[HSE06+D4] cadmium orthosilicate (Pbam, no. 55), (010) surface, 4.9 Å slab: calculated band-gap energy = 1.63 eV
[LDA] Al2GaP2As (Imm2, no. 44), (010) surface, 7.8 Å slab: calculated band-gap energy = 1.15 eV
[r2SCAN+SOC] ThGeTe (I4/mmm, no. 139), (100) surface, 6.3 Å slab: calculated band-gap energy = 0.00 eV
[PBE+rVV10L] MnP-type platinum monogermanide (Pnma, no. 62): calculated band-gap energy = 0.00 eV [lab value: band gap = 0 eV (a metal, no gap)]
[r2SCAN] SnSeS (Imma), (110) surface, 8.1 Å film: calculated band-gap energy = 1.00 eV [lab value: SnSeS (alloy, P-3m1): band gap = 1.59 eV (nanostructure, diffuse reflectance)]
[PBE] B33 ZrNi (Cmcm), (010) surface, 10.0 Å film: calculated band-gap energy = 0.00 eV [lab value: bulk ZrNi (CrB type, Cmcm): band gap = 0 eV (a metal, no gap)]
[LDA] body-centered cubic columbium, (001) surface, 19.6 Å slab: calculated band-gap energy = 0.00 eV [lab value: bulk Nb (Im-3m): band gap = 0 eV (a metal, no gap)]
[PBEsol+D3(BJ)] CsPbCl3 (Amm2): calculated band-gap energy = 2.19 eV